Computed values

crystal; space group; system; functional; calculated energy gap [eV]; measured
SrRuZnP(100) slab; P4/nmm; 11.8 Å film; HSEsol+SOC; 0.00; -
FrLiZnPo₂; I4̄m2; -; PBEsol; 0.56; -
YScGe2; Pmc21; (010) surface, 11.1 Å film; HSE12; 0.00; -
Bi₂Se₃(100) slab; P2₁/m; 14.4 Å film; r2SCAN; 1.32; bulk Bi2Se3 (tetradymite, R-3m): band gap = 0.27 eV (298 K)
SnSbSe₃; R3̄; -; r²SCAN+rVV10; 0.00; -
Ca₂CdAsBi(110) slab; Cmc2₁; 8.6 Å film; HISS; 0.90; -
Hf₂NiGe₂(010) slab; C2/m; 7.8 Å film; BLYP; 0.00; -
LaY4Au5; P4/mmm; (110) surface, 7.5 Å film; HISS; 0.00; -
MoPt₂Ag(110) slab; P4/mmm; 7.9 Å film; HISS+SOC; 0.00; -
PdPtGe; I4̄m2; -; PBEsol+DMFT; 0.00; -
BaMg₂PtAg; Fmm2; -; r2SCAN; 0.00; -
PbTi₂O₅(100) slab; Pmmn; 5.6 Å film; HSE12s; 4.17; -
orthorhombic antiperovskite Ca₃SiO; Pnma; -; r2SCAN; 0.39; band gap = 0.87 eV (powder, diffuse reflectance)
Ta₅Pd; P1̄; -; MS0; 0.00; -
Mo₃Co₃Al₂(101̄0) slab; R32; 6.0 Å film; HSE12s; 0.00; -
Y₄Ni₃PdAs₄; Pmm2; -; HSE06; 0.00; -
MgRhZn(001) slab; I4/mmm; 20.4 Å film; LDA; 0.00; -
ordered Zr₂Se₀.₅S₀.₅; C2/m; -; HSE06; 0.00; -
MgMnSi(100) slab; P4/nmm; 9.5 Å film; HSEsol; 0.00; -
InSn₃(112̄0) slab; P6̄m2; 8.2 Å film; PBEsol; 0.00; -
TaRu2Ge; I4/mmm; (100) surface, 8.3 Å film; HSE06; 0.00; -
Sr6ZrO8; Fm-3m; -; r2SCAN; 4.29; -
ZnIn₂GeN₄(100) slab; I4̄2m; 9.5 Å film; LDA; 0.00; -
Hf₂ZrRhAu₂Al₃(010) slab; Amm2; 5.8 Å film; HSE06; 0.00; -